fluorite-type lutetium dihydride [Fm-3m] | r²SCAN | lattice parameter along the a axis 4.992 Å [experiment: a = 5.036 Å (face-centred cubic (fluorite type), powder, X-ray diffraction refinement)]
perovskite SrTiO3 with 2 Er for Ti and 1 O vacancy in 4 formula units, lowest arrangement found, stress-free, space group Pm, pseudocubic axes a ≤ b ≤ c | r²SCAN+rVV10 (remark: not checked against measurements) | unit-cell edge length a 4.029 Å | b-axis lattice constant 4.050 Å | lattice constant c 4.182 Å | V/f.u. 68.23 Å^3 | ⟨B–X–B⟩ angle (B = octahedral cation, X = bridging anion) 155.8 degrees | maximum deviation from 90° of the angles between lattice vectors 0.1 degrees
rutile TiO2 with 1 In for Ti and 1 F for O in 8 formula units, lowest arrangement found, stress-free, space group Cm, the ideal rutile cell's axes a ≤ b | r²SCAN+rVV10 (remark: not checked against measurements) | unit-cell edge length a 4.635 Å | b-axis lattice constant 4.635 Å | lattice constant c 3.003 Å | V/f.u. 32.25 Å^3 | maximum deviation from 90° of the angles between lattice vectors 1.4 degrees
zinc blende Al0.75Sc0.25N with Be on 6.25% of the cation sites and compensating vacancies on 2.08% of the N sites, stress-free, one quasi-random Al33Sc12Be3N47 cell | LDA (remark: not checked against measurements) | unit-cell edge length a 4.431 Å
wurtzite AlN co-doped with 12.5% Mg and 12.5% Zr on the cation sublattice, with the dopants filling adjacent basal planes one after another, relaxed lattice, Al$_{36}$Mg$_{6}$Zr$_{6}$N$_{48}$ simulation cell | r²SCAN (remark: not checked against measurements) | unit-cell edge length a 3.184 Å | c 5.145 Å
La3TiBi5 [P63/mcm] | r²SCAN (remark: without dispersion, so weakly bound layers or chains may lie too far apart) | lattice parameter along the a axis 9.799 Å | lattice constant c 6.518 Å [experiment: a = 9.699, c = 6.465 Å (293 K, diffraction)]
ZrNiGa [P-62m] | GGA-PBEsol (remark: the lattice has imaginary phonons at 295 K in one or more functionals) | lattice parameter along the a axis 6.7996 Å | lattice constant c 3.4281 Å
CoAl [Pm-3m] | r²SCAN | lattice parameter along the a axis 2.820 Å [experiment: a = 2.85 Å (CsCl type)]
Y-doped rocksalt Ga$_{0.75}$Sc$_{0.25}$N with 4.17% of the cation sites substituted, unstressed, disorder represented by a single Ga$_{34}$Sc$_{12}$Y$_{2}$N$_{48}$ quasirandom cell | r²SCAN+rVV10 (remark: not checked against measurements) | unit-cell edge length a 4.324 Å
Sc-doped layered hexagonal GaN (16.7% of cation sites, layers held flat), unstressed, disorder represented by a single Ga$_{40}$Sc$_{8}$N$_{48}$ quasirandom cell | r²SCAN | unit-cell edge length a 3.379 Å | c 4.640 Å
lutetium-doped wurtzite GaN (8.33% of cation sites), (0001) film, equibiaxial strain +1%, one SQS realization, cell contents Ga$_{44}$Lu$_{4}$N$_{48}$ | r²SCAN (remark: not checked against measurements) | unit-cell edge length a 3.261 Å | c 5.183 Å
zirconium(IV) carbide (ZrC) [Fm-3m] | r²SCAN | lattice parameter along the a axis 4.712 Å | formation energy (against diamond) -1.06 eV per atom [experiment: a = 4.696 Å (cubic, 298 K)]